Simulation summary

We ran r2SCAN+U and HSE06 on NiCoMnF6 (P42nm) and found that its electronic permittivity is 2.39, its ionic permittivity is 3.54, its refractive index is 1.55, its birefringence is 0.026, its reflectance below the gap is 0.046 and its electronic polarisability is 8.15 Å³ per formula unit.

We ran r²SCAN on jervisite (NaScSi₂O₆) and found that its electronic permittivity is 2.95, its ionic permittivity is 5.12, its refractive index is 1.72, its birefringence is 0.029, its reflectance below the gap is 0.070 and its electronic polarisability is 10.7 Å³ per formula unit. In the lab, NaScSi2O6 (C2/c) shows a refractive index of 1.683 (at 589 nm, least principal value, optical measurement).

We ran HSE on KGaH₄ (No. 62) and found that its electronic permittivity is 2.68, its refractive index is 1.64, its birefringence is 0.009, its reflectance below the gap is 0.058 and its electronic polarisability is 7.61 Å³ per formula unit.

When chalcopyrite CuAlS₂ is calculated with HSE, the electronic permittivity is 5.48, the refractive index is 2.34, the birefringence is 0.016, the reflectance below the gap is 0.161 and the electronic polarisability is 10.5 Å³ per formula unit. Experimentally, it has a refractive index of 2.4 (chalcopyrite).

When weberite Na₂NiInF₇ is calculated with r2SCAN+U and HSE06, the electronic permittivity is 2.09, the ionic permittivity is 4.72, the refractive index is 1.45, the birefringence is 0.014, the reflectance below the gap is 0.033 and the electronic polarisability is 8.89 Å³ per formula unit.

We ran r²SCAN on Ca₂ZnSnO₅ (No. 36) and found that its electronic permittivity is 3.85, its ionic permittivity is 8.67, its refractive index is 1.96, its birefringence is 0.071, its reflectance below the gap is 0.105 and its electronic polarisability is 13.2 Å³ per formula unit.

When Ag₂Mn₂GeS₆ (No. 12) is calculated with HSE, the electronic permittivity is 10.4, the refractive index is 3.23, the birefringence is 0.796, the reflectance below the gap is 0.277 and the electronic polarisability is 38.9 Å³ per formula unit.

We ran HSE on MgZnS₂ (No. 122) and found that its electronic permittivity is 4.35, its refractive index is 2.09, its birefringence is 0.013, its reflectance below the gap is 0.124 and its electronic polarisability is 10.6 Å³ per formula unit.